DFT results

r²SCAN+D3(BJ) run on GaS (gallium sulfide) in R3m, +3% biaxial strain parallel to (0001) finished: theoretical band-gap energy = 1.48 eV; vs observed: GaS (3-layer polytype, R3m): band gap = 2.53 eV (nanostructure, optical)
HSE06 run on Zn3InAlS6 (zinc indium aluminum sulfide) in R3 finished: theoretical band-gap energy = 3.16 eV
r2SCAN run on Ti-Pt-Co-Al compound TiPtCoAl in F-43m (remark: not the ground state) finished: theoretical band-gap energy = 0.00 eV
TPSS run on Zr-Ru-In compound Zr2RuIn in P4/mmm, at p = 4 GPa finished: theoretical band-gap energy = 0.00 eV
r²SCAN+SOC run on Mo-Rh compound MoRh in P21/m finished: theoretical band-gap energy = 0.00 eV; vs observed: MoRh (phase not stated): band gap = 0 eV (a metal, no gap)
HISS run on ordered Sn0.5Ge0.5Te2 in P-42c (remark: doubtful: it relaxed to a cell whose proportions differ from the given one's by over 8%) finished: theoretical band-gap energy = 0.79 eV
PBEsol run on CaRuCuSi2 (calcium ruthenium copper silicide) in I-4m2 finished: theoretical band-gap energy = 0.00 eV
PBE0 run on ordered Mg0.75Zn0.25O in P-43m finished: theoretical band-gap energy = 5.15 eV
HSE06 run on Mg-Hf-Zn compound MgHfZn2 in Fm-3m, keeping the MgTiZn2 lattice finished: theoretical band-gap energy = 0.00 eV
HSE06 run on NaLaTe2 (sodium lanthanum telluride) in R-3m finished: theoretical band-gap energy = 2.09 eV
r²SCAN0 run on MgAg2SnTe4 (magnesium silver tin telluride) in I-42m finished: theoretical band-gap energy = 1.62 eV
HSE06 run on 3R-AgGaO2, +2% strain applied along the [11-20] axis finished: theoretical band-gap energy = 1.97 eV; vs observed: unstrained AgGaO2 (3-layer polytype, R-3m): band gap = 2.5 eV (powder, diffuse reflectance)
HSE06 run on Au2AgSn in Pm, on the lattice of Au2InSn finished: theoretical band-gap energy = 0.00 eV
HSE06 run on TiPtS3Te in P3m1 finished: theoretical band-gap energy = 0.00 eV
rVV10 run on Sc2Hf2BiSb (scandium hafnium bismuth antimonide) in I4mm finished: theoretical band-gap energy = 0.00 eV
BLYP run on W-Mo compound W5Mo in P4/mmm finished: theoretical band-gap energy = 0.00 eV